DFT results

[PET-MAD-S 1.6+D3(BJ) (machine-learned potential)] AgNbO3 in Fd-3m: bulk modulus B = 117 GPa
[PBE+D2] alpha-NiS in P6_3/mmc: average DOS within approximately ±0.2 eV of the Fermi level = 0.640 states/eV per atom
[EAM (force field)] Ag4CuAl5 in P-6m2 (remark: doubtful: it relaxed to a cell whose proportions differ from the given one's by over 8%): atomic volume = 16.3 Å^3/atom
[r²SCAN] PbGeSi4N8 in Pm: directional harmonic mean hole mass ⟨1/mh*⟩⁻¹ = 1.448 m_0
[PBEsol] Nb3ZrN4 in Pm-3m: computed energy gap = 0.00 eV
[PBE] AlN: atomic volume = 10.6 Å^3/atom [observed: volume = 10.43 Å³/atom (diffraction)]
[r²SCAN] TaWNi6 in P-6m2, -0.8% biaxial strain in the (0001) plane: strain perpendicular to the (0001) plane = 0.567 %
[PBE] ordered AlSb0.75As0.25 in Amm2, +0.8% biaxial strain in the (001) plane: atomic volume = 28.7 Å^3/atom
[r²SCAN+rVV10] CuSnAl2S5 in P3m1, at 4 GPa: computed energy gap = 0.00 eV
[r²SCAN] ordered Sr0.5Ca0.5SnO3 in Fm-3m: computed lowest direct band-gap energy E_dir = 2.401 eV
[CHGNet 0.3.0 (machine-learned potential)] Cs2LiBiCl6 in Fm-3m: atomic volume = 31.1 Å^3/atom
[PBEsol] HfWCN in P3m1: average DOS within approximately ±0.2 eV of the Fermi level = 0.346 states/eV per atom, mean carrier speed at the Fermi energy = 4.119 10⁵ m/s
[PBE] H4CoO2BrCl in Cm, no spin (remark: doubtful): energy relative to the ferromagnetically initialized state = 785.9 meV per Co atom
[PBEsol] Sr2ZnMoO6 in Fm-3m, at 2 GPa (remark: doubtful): atomic volume = 12.2 Å^3/atom [observed: Sr2ZnMoO6 (I4/m) at ambient pressure: volume = 12.46 Å³/atom (diffraction)]
[HSE06] ordered Sn0.5Ge0.5S in Pmc2_1: computed energy gap = 1.62 eV
[SevenNet-l3i5 (machine-learned potential)] Rh3Co3Al2 in P-6m2: polycrystalline shear modulus in the Voigt-Reuss-Hill approximation = 50.73 GPa, polycrystalline Young's modulus (Hill) = 139.6 GPa, elastic modulus C11 = 262.1 GPa, elastic modulus C12 = 167.7 GPa, elastic modulus C13 = 135.1 GPa, elastic modulus C33 = 286.5 GPa
[vdW-DF-C09] NiAs-type TiS, -1.5% uniaxial strain along [11-20]: softest optical mode frequency at q = 0 (negative if unstable) = 249.3 cm⁻¹
[HSEsol] VHfS4 in P2/m: maximum local spin moment = 0.992 Bohr magnetons
[PBEsol] rhombohedral GeSe: atomic volume = 21.7 Å^3/atom [observed: GeSe (Pnma): volume = 22.91 Å³/atom (diffraction)]
[MACE-MPA-0 (machine-learned potential)] Ba2MnCdO4 in P4/mmm, +2.4% biaxial strain in the (001) plane: E_strained − E_unstrained = 6.956 meV atom⁻¹, mean biaxial stress (tension positive) = 2.350 GPa
[PBE] Ta4CN2 in I4/mmm: computed energy gap = 0.00 eV
[HSEsol] cubic perovskite KMgH3, +1.5% biaxial strain in the (001) plane: computed energy gap = 3.37 eV
[HSE06] HfSn2S3Se3 in Cm: computed lowest direct band-gap energy E_dir = 1.571 eV
[PBEsol] Al4NPAs2 in P-42m: formation energy per atom = -0.53 eV atom⁻¹